Calculated properties

formula	space group	case	measured	theory	remark	result
Al2AsSb	Pmm2	-	-	hybrid DFT (HSE06)	-	calculated smallest valence-to-conduction band gap at the same k-point 1.260 eV
Cs3NbO2S2	Imm2	-	-	PBE0-1/3	-	calculated smallest valence-to-conduction band gap at the same k-point 5.355 eV
InAl3P3As	Pm, no. 6	-	-	hybrid DFT (HSE06)	-	calculated smallest valence-to-conduction band gap at the same k-point 2.361 eV
ordered BeTe0.75Se0.25	Amm2, no. 38	+1% isotropic strain within the (010) plane	-	DFT (LDA)	-	calculated smallest valence-to-conduction band gap at the same k-point 2.175 eV
GaAl2As3	Imm2	-	-	DSH	-	calculated smallest valence-to-conduction band gap at the same k-point 2.433 eV
Rb3YCl6	R-3, no. 148	in the Rb3YBr6 lattice	-	hybrid DFT (HSE06)	-	calculated smallest valence-to-conduction band gap at the same k-point 6.153 eV
Hf2CN4	P-3m1, no. 164	-	-	hybrid DFT (HSE06)	-	calculated smallest valence-to-conduction band gap at the same k-point 3.864 eV
MgCu2GeTe4	I-42m, no. 121	-	-	hybrid DFT (HSE06)	-	calculated smallest valence-to-conduction band gap at the same k-point 0.931 eV
Pt2GeO6	C2/m	-	-	r2SCAN+rVV10	-	calculated smallest valence-to-conduction band gap at the same k-point 2.253 eV
Mg3Hf2TiIr3Al3	Imm2, no. 44	-	-	DD-PBE0	-	calculated smallest valence-to-conduction band gap at the same k-point 1.553 eV
ordered Mg0.5Zn0.5O	P4/mmm, no. 123	-0.5% axial strain in the [110] direction	Mg0.5Zn0.5O (alloy, P63mc): band gap = 4.5 eV (film)	hybrid DFT (HSE06)	-	calculated smallest valence-to-conduction band gap at the same k-point 4.681 eV
V4Co4SiGe3	P-43m, no. 215	-	-	revM11	-	calculated smallest valence-to-conduction band gap at the same k-point 6.336 eV
In3AlP3As	Amm2, no. 38	-2.4% isotropic strain within the (010) plane	-	DD-RSH-CAM	-	calculated smallest valence-to-conduction band gap at the same k-point 1.747 eV
ordered Sc0.5Al0.5N	R-3m, no. 166	P = 8 GPa	-	hybrid DFT (HSE06)	-	calculated smallest valence-to-conduction band gap at the same k-point 3.814 eV
Mg4SnS4Te	R3m	on the lattice of Cd4SnS4Te	-	hybrid DFT (HSE06)	-	calculated smallest valence-to-conduction band gap at the same k-point 2.151 eV
zinc-blende CdSe	F-43m	-	band gap = 1.7 eV (sphalerite, 300 K, direct)	mBEEF	-	calculated smallest valence-to-conduction band gap at the same k-point 1.217 eV
CuZn2GaTe4	I-42m, no. 121	+0.8% isotropic strain within the (100) plane	-	AM05	-	calculated smallest valence-to-conduction band gap at the same k-point 0.665 eV
PbTiO3	P2_1/m, no. 11	+3% isotropic strain within the (100) plane	-	hybrid DFT (HSE06)	-	calculated smallest valence-to-conduction band gap at the same k-point 4.258 eV; E_strain 7.778 meV/atom; mean in-plane stress (negative in compression) 2.592 GPa
Cd4Zn3S5Te2	R3m	at 4.5 GPa	-	HISS	-	calculated smallest valence-to-conduction band gap at the same k-point 0.757 eV
NbFe2In	Fm-3m, no. 225	-	-	OFR2	doubtful: the gap is so narrow that the bands may be crossed or inverted	calculated smallest valence-to-conduction band gap at the same k-point 0.100 eV
AgSnSeF	P4/nmm, no. 129	-	-	MS2	-	calculated smallest valence-to-conduction band gap at the same k-point 1.367 eV
Ga3BP4	R3m, no. 160	-	-	BEEF-vdW	-	calculated smallest valence-to-conduction band gap at the same k-point 0.730 eV
PdO2F2	P-1, no. 2	-	-	evGW@r2SCAN	-	calculated smallest valence-to-conduction band gap at the same k-point 3.155 eV
BaZrN2	P4/nmm, no. 129	P = 12 GPa	BaZrN2 (P4/nmm) at ambient pressure: smallest direct gap = 1.99 eV (298 K, diffuse reflectance)	hybrid DFT (HSE06)	-	calculated smallest valence-to-conduction band gap at the same k-point 1.925 eV